Simulation summary

At the hybrid DFT (HSE06) level, Bi₂GeTe₄ (space group R3̄m) shows a calculated least direct gap of 0.83 eV. When it is measured, the band gap is 0.2 eV.
According to hybrid DFT (HSE06), InMgAgSe₃ (space group Cm) has a calculated least direct gap of 1.25 eV and a calculated band gap with spin-orbit coupling of 1.21 eV.
At the hybrid DFT (HSE06) level, Ga₃ScN₄ (space group Cm) shows a calculated least direct gap of 3.44 eV.
At the hybrid DFT (HSE06) level, Sr₂CaB₂O₆ (space group C2/c) shows a calculated least direct gap of 6.41 eV.
According to hybrid DFT (HSE06), SnCdCu₂Te₂Se₂ (space group C2) has a calculated least direct gap of 0.73 eV, a density of 5.80 g/cm³ and an energy above competing phases of 10 meV/atom.
According to hybrid DFT (HSE06), Sr₃B₂O₆ (space group R3̄c) has a calculated least direct gap of 6.32 eV.
According to PBE0, cubic Dy₂O₃ (remark: 4f levels left out) has a calculated least direct gap of 6.22 eV. In the lab, it shows a band gap of 4.9 eV (optical edge).
According to HSE06+D3, GeSbSe (space group Pnna) has a calculated least direct gap of 1.55 eV, a density of 5.46 g/cm³ and an energy above competing phases of 54 meV/atom.
According to hybrid DFT (HSE06), double perovskite SmBa₂SbO₆ (remark: 4f levels left out) has a calculated least direct gap of 5.80 eV.
At the hybrid DFT (HSE06) level, InSiSe₃ (space group R3̄) shows a calculated least direct gap of 2.05 eV.
At the HSEsol level, Cd2Zn2TeSe3 (space group C2) shows a calculated least direct gap of 1.68 eV, a density of 5.68 g/cm³ and an energy above competing phases of 26 meV/atom.
At the hybrid DFT (HSE06) level, defect chalcopyrite ZnGa2Se4 (space group I-4) shows a calculated least direct gap of 2.49 eV, a calculated band gap with spin-orbit coupling of 2.34 eV, a density of 5.04 g/cm³ and an energy above competing phases of -26 meV/atom. In experiments on ZnGa2Se4 (I-4), the band gap is 2.2 eV (defect chalcopyrite, 298 K, approximate) and the density is 5.1 g/cm³.